Computed values

CaPt2Zn3 [P6/mmm]; PET-MAD-S 1.6 (machine-learned potential); bulk elastic modulus: 106 GPa
SnSi3S8 [P-4]; PBEsol; electron effective mass m*: 0.66 mₑ
In2Ga2AlSb5 [I-4m2]; r2SCAN; lattice parameter a: 4.460 Å; cell parameter along the c axis: 31.58 Å; D_calc: 5.313 g/cm3; mean distance to the closest neighbouring atom: 2.707 Å
CdHgS2 [R3m], P = 6 GPa; r2SCAN+D3(BJ)-ATM; cell volume per atom: 23.4 Å^3/atom
TiMo5 [Cmmm]; r2SCAN+rVV10; DOS within ~0.2 eV of EF: 0.439 states/eV per atom
Ge3S4Se2 [P3m1]; rVV10; lowest ω_opt(Γ) (< 0 if imaginary): 21.61 1/cm
Hf3PbO8 [Immm], -3% biaxial strain in the (001) plane, other dimensions held; rev-vdW-DF2; calculated direct band gap: 1.694 eV
CsBrF2 [R-3m]; G0W0+BSE; binding energy of the first direct exciton: 3.432 eV; energy of the lowest optically active exciton: 5.568 eV; refractive index at 589 nm including excitonic effects: 1.619
SrCd2O3 [Immm]; SevenNet-0 (machine-learned potential); lowest ω_opt(Γ) (< 0 if imaginary): -120.7 1/cm
Sc4Au3In [R-3m], P = 3 GPa; r2SCAN+SOC; calculated VBM–CBM gap: 0.00 eV
CaSc2Ir3 [P4/mmm]; PBEsol; cell volume per atom: 17.1 Å^3/atom
La2Al2O2Se3S [Pmc21]; HISS; electron effective mass m*: 0.53 mₑ
In4AsBi3 [R3m]; PBEsol; lowest ω_opt(Γ) (< 0 if imaginary): 20.15 1/cm
CeCoSi2 [Cmcm]; PBEsol; DOS within ~0.2 eV of EF: 1.304 states/eV per atom; near-EF spin polarization: 13.20 %; largest atomic spin magnetic moment: 0.491 μ_B
Ca3Ga2As4 [C2/c]; MACE-MPA-0 (machine-learned potential); lowest ω_opt(Γ) (< 0 if imaginary): 65.46 1/cm
GeAs4STe6 [P-3m1]; LDA; cell volume per atom: 25.2 Å^3/atom
Sr2CAs2BrI [Cm]; PBEsol; hole conductivity effective mass (directional harmonic mean): 0.455 mₑ
Pb3SnSTe3 [R3m]; PBEsol; bulk elastic modulus: 49 GPa
ScLa [P-6m2]; PBEsol; cell volume per atom: 28.5 Å^3/atom
InGaAl2N4 [I-42m], (001) in-plane biaxial strain of -2.4%; PBEsol (remark: without LO-TO splitting); highest Γ-point phonon frequency: 687 1/cm
HfAuAl [P-6m2]; r2SCAN; DOS within ~0.2 eV of EF: 0.443 states/eV per atom; average Fermi velocity: 5.534 10⁵ m/s; isotropically averaged Drude plasma energy: 4.656 eV; unscreened plasma energy in the basal plane: 4.092 eV; intraband plasma energy for polarisation parallel to the c axis: 5.617 eV; product of resistivity and electron mean free path, averaged over directions: 13.76 10⁻¹⁶ Ω m²
1T-palladium disulfide; HSE06+D3(BJ); cell volume per atom: 16.1 Å^3/atom; vs experimental value: PdS2 (Pbca): volume 18.99 Å³/atom (diffraction)
Al2SSe2 [Cc], +2% biaxial (010) strain at constant perpendicular cell length; PBEsol; strain energy: 4.388 meV/atom; mean in-plane stress (negative in compression): 1.421 GPa
Ca2GeTe3 [P-3m1]; PBEsol; cell volume per atom: 29.5 Å^3/atom